Calculated properties

PBE run on Sc2YN3, thin film exposing the (110) face, about 9 Å thick ({100} on the underlying cubic axes), with In for the outermost Y finished: calculated band-gap energy = 0.46 eV
r²SCAN run on Cd2Sn3O8 in C2/m, (100) surface, 10.6 Å film finished: calculated band-gap energy = 2.24 eV
LDA run on L11 PdPt(11-20), 9.6 Å film finished: calculated band-gap energy = 0.00 eV
PBE run on Co in Fd-3m, (001) surface, 7.5 Å film finished: calculated band-gap energy = 0.00 eV [lab value: bulk Co (P63/mmc): band gap = 0 eV (a metal, no gap)]
LDA run on ZrTa2C3 in P-3m1, (11-20) surface, 9.6 Å film finished: calculated band-gap energy = 0.00 eV
SCC-DFTB (tight binding) run on face-centered cubic Ag(111), 4.8 Å film finished: calculated band-gap energy = 0.00 eV [lab value: bulk Ag (Fm-3m): band gap = 0 eV (a metal, no gap)]
r²SCAN run on AgCu2 in P-3m1, (10-10) surface, 7.0 Å film finished: calculated band-gap energy = 0.00 eV
PBE+D3(BJ) run on In4AlAs2Sb3 in Cm finished: calculated band-gap energy = 0.00 eV
GLLB-SC run on HfGe2N4 in R3m finished: calculated band-gap energy = 2.15 eV
PBE0@PBE run on In2GaP3 in P3m1, (11-20) surface, 6.1 Å film finished: calculated band-gap energy = 1.84 eV
HSE03 run on rhombohedral graphite (C) in R-3m, 2D form, 3 layers finished: calculated band-gap energy = 0.00 eV [lab value: C (graphene): band gap = 0.5 eV (monolayer, film, epitaxial layer periodically bonded to SiC substrate, grown at 1360 C; not free-standing graphene, angle-resolved photoemission)]
LDA run on marcasite-type RuAs2(100), 8.1 Å film finished: calculated band-gap energy = 0.00 eV [lab value: bulk RuAs2 (Pnnm): optical gap = 0.8 eV (300 K, direct, approximate)]
r²SCAN run on ZnMgO2(110) in P4/mmm, 17.0 Å film finished: calculated band-gap energy = 1.98 eV [lab value: Mg0.5Zn0.5O (alloy): band gap = 4.5 eV (film)]
PBE+D3 run on AlInO3(11-20) in R3c, 5.2 Å film finished: calculated band-gap energy = 1.67 eV
PBE0@PBE run on AlGaAs2, thin film exposing the (11-20) face, about 10 Å thick ({110} on the underlying cubic axes), with Sb for the outermost As finished: calculated band-gap energy = 1.60 eV
LDA run on MoTe4Br in P-1, 2D form, 1 layer finished: calculated band-gap energy = 1.06 eV
PBE run on CoAgO2(11-20) in R-3m, 8.5 Å film (remark: doubtful: the gap is so narrow that the bands may be crossed or inverted) finished: calculated band-gap energy = 0.07 eV
PBE run on YLuCl6 in C2 finished: calculated band-gap energy = 4.53 eV
PBE run on CdMgTe2(11-20) in R3m, 9.3 Å film finished: calculated band-gap energy = 1.85 eV
LDA run on SnPt2S3Se3 in Cm finished: calculated band-gap energy = 0.00 eV
LDA run on BaS2 in C2/c finished: calculated band-gap energy = 1.33 eV [lab value: BaS2 (C2/c): band gap = 2.72 eV (nanostructure, diffuse reflectance)]
GW (G₀W₀@PBE) run on Mo3WSe6Te2 in Pm finished: calculated band-gap energy = 0.97 eV
PBEsol+D3(BJ) run on CaSrPCl(110) in P4/mmm, 15.2 Å film finished: calculated band-gap energy = 0.62 eV
optB88-vdW run on hcp Ti(0001), 11.3 Å film finished: calculated band-gap energy = 0.00 eV [lab value: bulk Ti (P63/mmc): band gap = 0 eV (a metal, no gap)]